Calculated properties

formula; space group; case; experimental value; theory; remark; result
Cu2GaAlOSe3; P1; -; -; evGW0@r2SCAN; -; computed band gap 0.95 eV
ordered HgSe0.4Te0.6; R3m; cell parameters taken from Cd5Se2Te3; -; r2SCAN; -; lowest optical phonon at the zone centre (negative if imaginary) 14.74 cm⁻¹
Sr5Ga; P4/mmm; -; -; r2SCAN; doubtful; electron-phonon coupling constant λ 0.174
HfTaAu; P4/nmm; -; -; LDA; -; volume 17.8 Å³ per atom
SrMn2Bi2; P-3m1; -; -; r2SCAN; not the ground state; "density of states within about 0.2 eV of the Fermi level 0.262 states/eV per atom; spin polarisation near the Fermi level -66.15 %; largest spin moment on one atom 4.639 μB"
zincblende MgTe; -; ε_[110] = -1.2%, uniaxial; unstrained MgTe (P63mc): volume = 33.00 Å³/atom (diffraction); PBEsol; -; volume 33.2 Å³ per atom
In4Al2NSbAs4; Pm; -; -; PET-OMat-S (machine-learned potential); -; "longitudinal speed of sound in a polycrystal 4.224 km/s; transverse speed of sound in a polycrystal 2.297 km/s; elastic Debye temperature 258.0 K"
ordered SnSi1.5Ge0.5C2; R3m; -; -; PBEsol; -; volume 14.4 Å³ per atom
NbZrW; Imma; -; -; PET-MAD-S 1.6 (machine-learned potential); -; "shear modulus (Hill average) 57.39 GPa; Young's modulus (Hill average) 152.4 GPa; Poisson's ratio (Hill average) 0.328; longitudinal speed of sound in a polycrystal 4.614 km/s; transverse speed of sound in a polycrystal 2.335 km/s; elastic Debye temperature 290.3 K"
BaAgGa3; I-4m2; cell parameters taken from BaMgGa3; -; PET-MAD-S 1.6 (machine-learned potential); without LO-TO splitting; highest zone-center phonon frequency 154 cm⁻¹
NbMoRhAl5; Pmm2; -; -; MACE-MPA-0 (machine-learned potential); -; bulk modulus 155 GPa
Ir2SeSF2; Pm; -; -; r2SCAN+D3(BJ); -; volume 16.5 Å³ per atom
Hf2Nb3Pt; R-3m; -; -; MS-B86bl; -; density of states within about 0.2 eV of the Fermi level 0.726 states/eV per atom
LiO8; Cm; at 3 GPa; -; HSE06; doubtful: it relaxed to a cell whose proportions differ from the given one's by over 8%; volume 9.9 Å³ per atom
Sb4O2S2TeSe; Cm; +2% uniaxial strain along [010]; -; DD-RSH-CAM; -; computed smallest direct gap 1.423 eV
θ-Al2O3; C2/m; +1% biaxial strain in the (001) plane; -; PET-MAD-S 1.6 (machine-learned potential); -; "energy relative to the unstrained cell 2.416 meV/atom; mean in-plane stress, positive in tension 4.056 GPa"
ordered InP0.6As0.4; R3m; -; -; r2SCAN; -; "lowest optical phonon at the zone centre (negative if imaginary) 34.66 cm⁻¹; mean lattice thermal conductivity at 300 K 28.60 W/(m K); lattice thermal conductivity across the c axis at 300 K 30.25 W/(m K); mean lattice thermal conductivity at 300 K with a single isotope of each element 28.69 W/(m K)"
Ni2AgZn; P4/mmm; P = 6 GPa; -; HSE06; -; "density of states within about 0.2 eV of the Fermi level 0.184 states/eV per atom; mean Fermi velocity 8.613 10⁵ m/s"
Pd4Au; C2/m; -; -; r2SCAN; -; lowest optical phonon at the zone centre (negative if imaginary) 44.96 cm⁻¹
W6MoRh; Cmmm; -; -; LDA (VWN); -; density of states within about 0.2 eV of the Fermi level 0.916 states/eV per atom
BaLaZn2Sn2; P-3m1; -; -; HSE06; -; "elastic constant C33 63.25 GPa; elastic constant C44 31.72 GPa; Poisson's ratio (Hill average) 0.216; longitudinal speed of sound in a polycrystal 3.896 km/s; transverse speed of sound in a polycrystal 2.345 km/s; elastic Debye temperature 251.0 K"
Nb2V2CN3; Pm; -; -; r2SCAN; -; formation energy -1.01 eV per atom
NaAsS2; Cc; -; -; TASK; -; hole mass (harmonic mean over directions) 1.153 m_e
ScSi2NbO8; I-4m2; -; -; PET-OMat-S (machine-learned potential); -; "elastic constant C44 99.57 GPa; Poisson's ratio (Hill average) 0.295; longitudinal speed of sound in a polycrystal 9.026 km/s; transverse speed of sound in a polycrystal 4.870 km/s; elastic Debye temperature 733.7 K"
ordered Ga0.5Al0.5N; R-3m; P = 6 GPa; -; r2SCAN; -; "lattice constant a 2.899 Å; lattice constant c 28.45 Å; density 6.001 g/cm³; mean distance to the nearest neighbour 2.041 Å; shortest distance from Ga to its first shell of neighbours 2.072 Å; longest distance from Ga to its first shell of neighbours 2.081 Å"
Ag2ZnPbTe4; I-4; -; -; r2SCAN+SOC; doubtful: it includes the strain energy of another functional's geometry; formation energy -0.22 eV per atom
ordered Cd0.8Hg0.2S0.6Se0.4; Imm2; -; -; LDA; -; formation energy -0.55 eV per atom
Na2LaO6I; R-3; -; -; PBEsol; -; static dielectric constant 17.3
PbCdSe2; P4/nmm; -; -; r2SCAN; -; mean electron effective mass 0.30 electron masses
Mg5NiO6; C2/m; -; -; HISS; -; computed band gap 6.47 eV
Mo3Au2; I4/mmm; -; -; HSE06; -; "density of states within about 0.2 eV of the Fermi level 0.439 states/eV per atom; shear modulus (Hill average) 78.12 GPa; Young's modulus (Hill average) 206.3 GPa; elastic constant C11 256.7 GPa; elastic constant C12 185.5 GPa; elastic constant C13 137.6 GPa"
Ga4As2BiP; I-4; -; -; HSE06; -; volume 24.2 Å³ per atom